Calculated properties

compound & space group & case & functional & volume [Å³ per atom] & measured \\
\hline
delta-tungsten mononitride & - & - & MACE-MPA-0 (machine-learned potential) & 9.8 & volume = 10.23 Å³/atom (diffraction) \\
In6AsSb5 & P3m1 & +3% biaxial strain in the (0001) plane & PBEsol+D3(BJ) & 34.3 & - \\